Computed values

Q: What does AMSET, without screening, in r2SCAN with spin-orbit coupling give for orthorhombic AlNOZn [Pmc2_1] (temperature: 300, carriers: holes, doping: 19)?
A: The hole mobility at room temperature (AMSET) is 31 cm² V⁻¹ s⁻¹, the S (AMSET, p = 10¹⁹ cm⁻³, T = 300 K) is 385 μV/K and the (S²σ)_max for hole doping (AMSET, T = 300 K) is 6.2 μW/(cm K²).

Task: estimate the AMSET (r2SCAN's bands fitted to HSE06's, with spin-orbit coupling) result for BeGeP2 [I-42d] (temperature: 300, bands: hse06, carriers: holes, doping: 19).
Answer: hole mobility at room temperature (AMSET) 449 cm² V⁻¹ s⁻¹, AMSET hole mobility along the second-best axis at room temperature 466 cm² V⁻¹ s⁻¹, fraction of hole scattering due to polar phonons in the pure crystal at room temperature 78 %, inverse hole lifetime due to polar phonons in the impurity-free crystal at room temperature 7.1 per ps, AMSET carrier mobility at a p-type doping level of 10¹⁹ cm⁻³ and T = 300 K 146 cm² V⁻¹ s⁻¹ and AMSET electrical conductivity at room temperature for a hole concentration of 10¹⁹ cm⁻³ 234 S/cm

Q: What does AMSET in r2SCAN with spin-orbit coupling give for tetragonal mercury beryllium selenide (HgBeSe2) [I-42d] (temperature: 300, carriers: holes, doping: 19)?
A: The hole mobility at room temperature (AMSET) is 19 cm² V⁻¹ s⁻¹, the S (AMSET, p = 10¹⁹ cm⁻³, T = 300 K) is 281 μV/K and the (S²σ)_max for hole doping (AMSET, T = 300 K) is 15.3 μW/(cm K²).

Task: estimate the AMSET in r2SCAN with spin-orbit coupling result for rhombohedral O3SbTl [R-3] (temperature: 300, carriers: holes, doping: 19).
Answer: hole mobility at room temperature (AMSET) 8 cm² V⁻¹ s⁻¹, S (AMSET, p = 10¹⁹ cm⁻³, T = 300 K) 285 μV/K and (S²σ)_max for hole doping (AMSET, T = 300 K) 4.6 μW/(cm K²)

Q: What does AMSET (r2SCAN's bands fitted to HSE06's, with spin-orbit coupling) give for orthorhombic S2Sc2Se [Immm]?
A: The hole mobility at room temperature (AMSET) is 98 cm² V⁻¹ s⁻¹, the (S²σ)_max for hole doping (AMSET, T = 300 K) is 15.2 μW/(cm K²), the S (AMSET, p = 10¹⁹ cm⁻³, T = 300 K) is 186 μV/K, the maximum p-type thermoelectric figure of merit at room temperature (assumed κL) is 0.23, the AMSET hole mobility along the second-best axis at room temperature is 61 cm² V⁻¹ s⁻¹ and the inverse hole lifetime due to polar phonons in the impurity-free crystal at room temperature is 41.4 per ps.

Q: What does AMSET without the carriers' screening of phonons (r2SCAN's bands fitted to HSE06's, with spin-orbit coupling) give for monoclinic Cd3SSe2 [Cc]?
A: The hole mobility at room temperature (AMSET) is 24 cm² V⁻¹ s⁻¹, the (S²σ)_max for hole doping (AMSET, T = 300 K) is 5.4 μW/(cm K²), the S (AMSET, p = 10¹⁹ cm⁻³, T = 300 K) is 313 μV/K, the maximum p-type thermoelectric figure of merit at room temperature (assumed κL) is 0.14, the AMSET hole mobility along the second-best axis at room temperature is 22 cm² V⁻¹ s⁻¹ and the inverse hole lifetime due to polar phonons in the impurity-free crystal at room temperature is 80.6 per ps.

Task: estimate the AMSET without the carriers' screening of phonons (r2SCAN's bands fitted to HSE06's, with spin-orbit coupling) result for β-GaSe [P63/mmc] (temperature: 300, bands: hse06, carriers: holes, doping: 19).
Answer: hole mobility at room temperature (AMSET) 107 cm² V⁻¹ s⁻¹, AMSET hole mobility along the second-best axis at room temperature 30 cm² V⁻¹ s⁻¹, fraction of hole scattering due to polar phonons in the pure crystal at room temperature 87 %, inverse hole lifetime due to polar phonons in the impurity-free crystal at room temperature 37.9 per ps, AMSET carrier mobility at a p-type doping level of 10¹⁹ cm⁻³ and T = 300 K 50 cm² V⁻¹ s⁻¹ and AMSET electrical conductivity at room temperature for a hole concentration of 10¹⁹ cm⁻³ 81 S/cm
In the lab, it shows a hole mobility of 210 cm²/(V s) (hexagonal, along c).

Q: What does AMSET without the carriers' screening of phonons (r2SCAN's bands fitted to HSE06's, with spin-orbit coupling) give for InTe [P63/mmc]?
A: The hole mobility at room temperature (AMSET) is 207 cm² V⁻¹ s⁻¹, the (S²σ)_max for hole doping (AMSET, T = 300 K) is 6.2 μW/(cm K²), the S (AMSET, p = 10¹⁹ cm⁻³, T = 300 K) is 186 μV/K, the maximum p-type thermoelectric figure of merit at room temperature (assumed κL) is 0.17, the AMSET hole mobility along the second-best axis at room temperature is 63 cm² V⁻¹ s⁻¹ and the inverse hole lifetime due to polar phonons in the impurity-free crystal at room temperature is 33.7 per ps.
Measurements on InTe (I4/mcm) find a hole mobility of 21 cm²/(V s) (polycrystal, 6.8e+19 carriers per cm³, 295 K, Hall mobility, Hall effect and resistivity).